First-principles data

| compound | symmetry | case | method | remark | result | measured |
|---|---|---|---|---|---|---|
| monoclinic Co2Nb3Ge4 | C2/m | on the lattice of Co2Hf3Ge4 | HSE | - | magnetic moment 0.3 μB per atom | - |
| tetragonal MnCuCo4Sn2 | P4/mmm | +1.5% biaxial strain in the (001) plane, other dimensions held | r²SCAN | doubtful: it relaxed to a cell whose proportions differ from the given one's by over 8% | average DOS within approximately ±0.4 eV of the Fermi level 0.664 states/eV per atom; spin polarization ratio near the Fermi energy -34.66 %; maximum atom-resolved spin moment 3.601 μB; energy difference ΔE with respect to the unstrained lattice 5.794 meV per atom; direction-averaged in-plane stress σip (positive for tension) 4.399 GPa | - |
| monoclinic Mg2Hg2Zn3CuS8 | Pm | on the lattice of Mg2Hg2Zn3CdS8 | GGA-PBEsol | - | optical reflectance for 589 nm light 18.93 %; refractive index at 589 nm 2.502; k at 589 nm 0.283; refractive index at 193 nm 2.318; k at 193 nm 1.852 | - |
| hexagonal CaNiSi2 | P63/mmc | -1% uniaxial strain along [0001] | HSE | - | mean atomic volume 17 Å³/atom | - |
| monoclinic WSnS4 | Cm | - | optB88-vdW | - | average DOS within approximately ±0.2 eV of the Fermi level 0.322 states/eV per atom | - |
| trigonal CaB2F8 | P-3m1 | - | r2SCAN+rVV10 | - | density ρ 2.792 g/cm3; mean NN distance 1.477 Å; unit-cell edge length a 5.610 Å; c 4.663 Å; Ca-site bond length averaged over the 6 nearest neighbours 2.257 Å | - |
| rock-salt InP | Fm-3m | at 1 GPa | MACE-MPA-0 (machine-learned potential) | - | polycrystalline longitudinal sound velocity 4.873 km s⁻¹; transverse acoustic velocity vT in polycrystalline form 2.557 km s⁻¹; Debye temperature from elastic wave velocities 309.3 K | InP (F-43m) at ambient pressure: Debye temperature 321 K; InP (zincblende, F-43m) at ambient pressure: longitudinal speed of sound 5.13 km/s (300 K), transverse speed of sound 3.103 km/s (300 K, one of two shear modes) |
| BaCaTaNbO6 | F-43m | - | r²SCAN | - | ΔEf -3.1 eV/atom | - |
| trigonal GaAl5P5Sb | P3m1 | on the lattice of GaAl5P5As | GGA-PBEsol | - | average DOS within approximately ±0.4 eV of the Fermi level 0.071 states/eV per atom | - |
| Mg3Be4STe6 | R3m | - | MACE-MPA-0 (machine-learned potential) | - | incompressibility 54 GPa | - |
| orthorhombic MnFe2Ni5 | Cmmm | - | MACE-MPA-0 (machine-learned potential) | - | lowest zone-center optical phonon frequency (negative if imaginary) 127.3 cm⁻¹ | - |
| Cu3Co4Ag | Cm | - | PET-OMat-S (machine-learned potential) | - | arithmetic mean of the Voigt and Reuss shear moduli 55.22 GPa; Hill Young's modulus EH 147.7 GPa; polycrystalline Poisson's ratio ν (Hill average) 0.337; polycrystalline longitudinal sound velocity 4.957 km s⁻¹; transverse acoustic velocity vT in polycrystalline form 2.458 km s⁻¹; Debye temperature from elastic wave velocities 357.4 K | - |
| monoclinic Mo3VS2Se6 | Pm | -2.4% biaxial strain in the (001) plane | r2SCAN+D3(BJ) | - | calculated band gap Eg 0.0 eV | - |
| rhombohedral TlCrF6 | R-3 | - | LDA | - | maximum atom-resolved spin moment 2.341 μB; E_MAE (easy axis > 0) -0.007 meV per atom; K_MCA (> 0 for an easy axis) -0.088 MJ/m³; element-resolved orbital moment for the most magnetic element -0.045 μB | - |
| triclinic C10H12Cl2AgN4O2 | P-1 | at 1.5 GPa | rVV10 | - | calculated band gap Eg 0.0 eV | - |
| monoclinic YFeIn | C2/m | at 4 GPa | HSE | doubtful: it relaxed to a cell whose proportions differ from the given one's by over 8% | calculated band gap Eg 0.0 eV | - |
| trigonal V4Mo3Ir2 | P-3m1 | at 8 GPa | r²SCAN | - | average DOS within approximately ±0.2 eV of the Fermi level 0.837 states/eV per atom | - |
| enargite-type copper selenophosphate | - | - | PBE0-1/3 | - | calculated lowest direct band-gap energy E_dir 2.418 eV | band gap 1.35 eV (optical band gap) |
| BaInSn4 | Immm | - | r²SCAN | - | ΔEf -0.3 eV/atom | - |
| RbBeP | P63/mmc | - | LDA | - | hole effective mass (harmonic mean over directions) 0.406 m₀ | - |
| orthorhombic carbon tetrafluoride | Cmc21 | at 1 GPa | PET-MAD-S 1.6+D3(BJ) (machine-learned potential) | - | mean atomic volume 11 Å³/atom | CF4 (C2/c) at ambient pressure: volume 13.32 Å³/atom (diffraction) |
| Zn2GeO4 | R-3 | -3% uniaxial strain along [0001] | r²SCAN | without LO-TO splitting | maximum zone-center phonon frequency (no LO-TO splitting) 806 cm⁻¹ | unstrained Zn2GeO4 (R-3): highest zone-centre phonon 802 cm⁻¹ (micro-Raman) |
| Bi2Te3 | P-3m1 | -2% biaxial strain in the (0001) plane | GLLB-SC | - | me* 0.15 m₀ | unstrained Bi2Te3 (tetradymite, R-3m): electron mass 0.58 m_e (density-of-states) |
| orthorhombic BaAgAlGa2 | Imm2 | on the lattice of BaAgInGa2 | r²SCAN | - | average DOS within approximately ±0.2 eV of the Fermi level 0.405 states/eV per atom | - |
| monoclinic ordered Rb0.5K0.5Cu2Cl2I | Pm | +4.5% biaxial strain in the (100) plane, other dimensions held | HSE | - | calculated band gap Eg 3.3 eV | - |
| cubic Au2Ga | Fm-3m | - | AM05 | - | incompressibility 117 GPa | - |
| monoclinic ordered Sr0.5Ca0.5Bi2O4 | Cm | - | MACE-MPA-0+D3(BJ) (machine-learned potential) | - | mean atomic volume 18 Å³/atom | - |
| rhombohedral Te3P4 | R-3m | - | rev-vdW-DF2 | - | mean atomic volume 23 Å³/atom | - |
| monoclinic Ba3Cu6SiGe2 | C2/m | +2.25% biaxial strain in the (001) plane, other dimensions held | GGA-PBEsol | - | average DOS within approximately ±0.4 eV of the Fermi level 0.424 states/eV per atom; direction-averaged in-plane stress σip (positive for tension) 4.037 GPa | - |
| rhombohedral Mg2HfBiO6 | R3 | - | GGA-PBEsol | doubtful: the average over energy may be far from the value at the Fermi level itself, and can even change the other way | average DOS within approximately ±0.2 eV of the Fermi level 0.483 states/eV per atom | - |
| tetragonal AgInGa5 | P4/mmm | -1.2% biaxial strain in the (110) plane | PET-OMat-S (machine-learned potential) | doubtful: it relaxed to a cell whose proportions differ from the given one's by over 8% | mean atomic volume 21 Å³/atom | - |
| rhombohedral AuTaBr6 | R-3 | - | r²SCAN | - | mean atomic volume 29 Å³/atom | - |